Computed values

AgHS (C2/m, monoclinic), fluorine at the sulfur position (F$_\text{S}$), 1 in 16 by DFT-HSE06 (remark: doubtful: it includes the strain energy of another functional's geometry) => substitutional energy -0.63 eV
B2 NiAl, ruthenium at the nickel position (Ru$_\text{Ni}$), 1 in 16 by optB88-vdW => N(E) within ~0.4 eV of E$_F$ 0.437 states/eV per atom
Pd$_2$P (Fm-3m, cubic), zinc at the palladium position (Zn$_\text{Pd}$), 1 in 16 by DFT-HSE06 => N(E) within ~0.4 eV of E$_F$ 0.440 states/eV per atom
BaHfS$_3$ (R-3c, rhombohedral) by DFT-HSE06 => formation energy per atom -2.04 eV/atom
Ag$_2$CuSn (Pm, monoclinic) by PET-MAD-S 1.6 (machine-learned potential) => isotropic shear modulus μ (Hill approximation) 22.47 GPa, isotropic Young's modulus in the Voigt–Reuss–Hill (VRH) scheme 62.22 GPa, Poisson's ratio ν$_H$ in the Hill approximation 0.384
Si$_2$Se, neutral selenium antisite on the silicon site (Se$_\text{Si}$) (next to 2 Se and 2 Si) in a sheet, 24-atom cell, Se-rich by PET-OMat-S (machine-learned potential) => formation energy 1.54 eV
Hf2RuRh (Fm-3m), neutral H interstitial, 32-atom cell, from the pure elements by r2SCAN+SOC (remark: doubtful: it includes the strain energy of another functional's geometry) => formation energy 0.25 eV
CrFeRh4Ga2 (P4/mmm), Pd substituting for Rh, 1 in 16 by DFT-r2SCAN => N(E) within ~0.4 eV of E$_F$ 0.516 states/eV per atom, degree of spin polarisation around E$_F$ 26.67 %, net spin magnetisation per cell 32.6 μB, maximum spin magnetic moment on a single atom 3.451 μB
Ta$_6$Te$_3$S (Amm2, orthorhombic) by r2SCAN+D3(BJ) => atomic volume 21.4 Å³ per atom
Sr$_4$ZnIn(110) surface (P4/mmm, tetragonal), 11.2 Å film by DFT-r2SCAN => N(E) within ~0.2 eV of E$_F$ 0.769 states/eV per atom
Hf$_5$ZrC$_3$N$_3$ (Amm2, orthorhombic), neutral carbon antisite on the nitrogen site (C$_\text{N}$) (next to 5 Hf and 1 Zr), 24-atom cell, from the pure elements by DFT-r2SCAN => formation energy 1.44 eV
Cu$_4$O$_3$ (I4$_1$/amd, tetragonal) by v2-sregTM => N(E) within ~0.4 eV of E$_F$ 0.276 states/eV per atom, degree of spin polarisation around E$_F$ 7.73 %, maximum spin magnetic moment on a single atom 0.535 μB; vs observed: ordered moment = 0.46 μB (single crystal, for Cu, single-crystal neutron diffraction)
ZrNi$_5$Al$_4$(110) surface (P4/mmm, tetragonal), 8.2 Å film by r2SCAN+rVV10 => N(E) within ~0.2 eV of E$_F$ 0.613 states/eV per atom
HgZn2S2Te (Imm2), (100) surface, 8.0 Å film by DFT-HSE06 => calculated minimum direct band gap 2.422 eV
Pd$_7$In (I4/mmm, tetragonal) by MACE-MPA-0 (machine-learned potential) => atomic volume 16.0 Å³ per atom
AgAl(100) surface (P4/nmm, tetragonal), 7.1 Å film by TASK (remark: doubtful) => N(E) within ~0.2 eV of E$_F$ 0.270 states/eV per atom
Ga$_4$NAs$_3$ (Amm2, orthorhombic) by DFT-HSE06 => N(E) within ~0.4 eV of E$_F$ 0.080 states/eV per atom
Sr2HfTe4 (Pbam), (010) surface, 13.1 Å film by DFT-r2SCAN => VBM depth below vacuum 4.68 eV
Mn$_2$B(010) surface (Fddd, orthorhombic), 7.1 Å film by DFT-r2SCAN (remark: doubtful: the cells may be in different spin or electronic states, so their differences needn't come from the stated change) => N(E) within ~0.2 eV of E$_F$ 0.921 states/eV per atom
TiNbGe$_2$Si$_2$(100) surface (C2, monoclinic), 8.5 Å film by rev-vdW-DF2 (remark: doubtful: it includes the strain energy of another functional's geometry) => surface energy 1.89 J m⁻²
Ti$_3$Pd$_5$ (P4/mmm, tetragonal) by DFT-HSE06 => N(E) within ~0.4 eV of E$_F$ 0.479 states/eV per atom
Ga$_2$BP$_3$ (Cm, monoclinic) by DFT-r2SCAN => atomic volume 17.1 Å³ per atom
CoAl$_3$ (P6$_3$/mmc, hexagonal) by MEAM (force field) => isotropic shear modulus μ (Hill approximation) 40.52 GPa, isotropic Young's modulus in the Voigt–Reuss–Hill (VRH) scheme 107.6 GPa, elastic tensor component C$_{11}$ 170.9 GPa, elastic tensor component C$_{12}$ 108.2 GPa, elastic tensor component C$_{13}$ 44.81 GPa, elastic tensor component C$_{33}$ 201.3 GPa
BaCaGe (Pnma), (100) surface, 4.2 Å film by DFT-HSE06 => calculated band gap 0.47 eV